Simulation summary

At the PBE level, MgLa₂O₄ (I4/mmm) shows a calculated VBM–CBM gap of 2.46 eV.
At the TPSS level, GeSi₃C₃Sn (Pm) (-0.75% uniaxial strain along [001]) shows a calculated VBM–CBM gap of 0.00 eV.
At the HSE06@PBE level, Rb₂TeO₃ (C2/m) (-1% biaxial strain in the (010) plane) shows a calculated VBM–CBM gap of 4.82 eV.
According to PBEsol, B11 TiAg (P4/nmm) (+0.8% biaxial strain in the (110) plane) has a calculated VBM–CBM gap of 0.00 eV.
According to LDA, HfWZr₂Si₄ (Pm) (on the lattice of HfWTi2Si4) has a calculated VBM–CBM gap of 0.00 eV.
According to SCAN, La₄Zr₃O₁₂ (R3̄) has a calculated VBM–CBM gap of 4.48 eV.
According to PBE, NiRhCo₂ (P3m1) has a calculated VBM–CBM gap of 0.00 eV.
According to r2SCAN, hexagonal-diamond Ge (remark: doubtful: the gap is so narrow that the bands may be crossed or inverted) has a calculated VBM–CBM gap of 0.10 eV.
At the HSE03 level, RuTaNbO₆ (C2/m) shows a calculated VBM–CBM gap of 0.00 eV.
According to HSE06@PBE, ordered InTe₀.₅Se₀.₅ (P6₃mc) has a calculated VBM–CBM gap of 0.68 eV.
At the TPSS level, CoPd2Pt (Cm) shows a calculated VBM–CBM gap of 0.00 eV.
At the PBE level, zinc-blende CdS (F-43m) shows a calculated VBM–CBM gap of 1.03 eV. As measured, it has a band gap of 2.4 eV (zincblende, 300 K, direct).
According to GW (G0W0@PBEsol), ordered Sn₀.₅Ge₀.₅Se₀.₅Te₀.₅ (Pm) (+5.4% shear strain between [100] and [010]) has a calculated VBM–CBM gap of 0.61 eV.
According to PBEsol, Li₁₆TaNbP₈O (R3) (+1% biaxial strain in the (0001) plane) (remark: doubtful: the k-points may have missed a band edge, or a crossing of bands) has a calculated VBM–CBM gap of 1.78 eV.
According to mBJ, MgZn2O3 (Imm2) (+3% biaxial strain in the (001) plane, other dimensions held) has a calculated VBM–CBM gap of 3.11 eV. Measurements on MgZn2O3 (alloy, P63mc) find a band gap of 3.99 eV (film, optical transmission).
According to LDA, Ni₄PtGe₃ (Pm) (on the lattice of Ni4SiGe3) has a calculated VBM–CBM gap of 0.00 eV.
According to PBEsol, GaAl4Sb5 (Imm2) (+1.5% biaxial strain in the (100) plane) has a calculated VBM–CBM gap of 0.79 eV. Measurements on Al0.8Ga0.2Sb (alloy, F-43m) find a band gap of 1.49 eV (300 K, cast ingot, p-type 8.6e17 to 2.8e18 cm-3, optical).
At the LAK level, ordered Sn₀.₇₅Si₀.₂₅O₂ (C2/m) shows a calculated VBM–CBM gap of 2.48 eV.
According to PBE, ZrV₅CN₅ (P3m1) (-1% biaxial strain in the (0001) plane) has a calculated VBM–CBM gap of 0.00 eV.
At the GLLB-SC level, PbGeO₂ (C2/m) (at 3 GPa) shows a calculated VBM–CBM gap of 2.67 eV.
According to revPBE, CoCuAl (Imma) (at 12 GPa) has a calculated VBM–CBM gap of 0.00 eV.
According to r2SCAN, ordered In₀.₂₅Ga₀.₇₅N (P3m1) has a calculated VBM–CBM gap of 1.09 eV. Experiment gives In0.25Ga0.75N (alloy, wurtzite, P63mc) a band gap of 2.71 eV (film, spectroscopic ellipsometry).
According to HSE06@PBE, Ba₃SrNb₂O₉ (P6₃/mmc) has a calculated VBM–CBM gap of 5.32 eV.
At the r2SCAN level, LuInN₂ (P4/mmm) (remark: doubtful: so small a gap may close between the k-points) shows a calculated VBM–CBM gap of 0.03 eV.
At the HSE03 level, ordered Ba₀.₅Sr₀.₅TiO₃ (Fm3̄m) (at 20 GPa) shows a calculated VBM–CBM gap of 3.17 eV. Measurements on Ba0.5Sr0.5TiO3 (alloy, Pm-3m) find a band gap of 3.46 eV (film, optical absorption edge).
According to HSE06@PBE, ordered GaAs₀.₈₇₅P₀.₁₂₅ (P3m1) (-0.8% biaxial strain in the (0001) plane) has a calculated VBM–CBM gap of 1.45 eV.
At the PBE level, ordered In₀.₅Ga₁.₅O₃ (Cm) (-1% uniaxial strain along [001]) shows a calculated VBM–CBM gap of 1.30 eV. In experiments on In0.5Ga1.5O3 (alloy, monoclinic beta-Ga2O3 type (dominant), C2/m), the band gap is 4.55 eV (film).
At the PBE0@PBE level, InAlN2 (P3m1) shows a calculated VBM–CBM gap of 2.68 eV. Experimentally, Al0.5In0.5N (alloy, wurtzite, P63mc) has an optical gap of 2.56 eV (film, sputtered on sapphire, degenerate n-type 10^20-10^21 cm-3, Burstein-Moss shifted).
At the HSE06 level, colquiriite-type LiCaCrF₆ (+6.75% shear strain between [1-100] and [0001]) shows a calculated VBM–CBM gap of 6.00 eV.
At the PBE level, Sr₂Pd₅Cd₅ (P6̄m2) (+1.2% biaxial strain in the (0001) plane) shows a calculated VBM–CBM gap of 0.00 eV.
According to GFN1-xTB (tight binding), TaWMo2Se8 (Pmm2) (+1% biaxial strain in the (010) plane) has a calculated VBM–CBM gap of 0.00 eV.
According to LDA, B₆N₅P (P6̄m2) has a calculated VBM–CBM gap of 0.55 eV.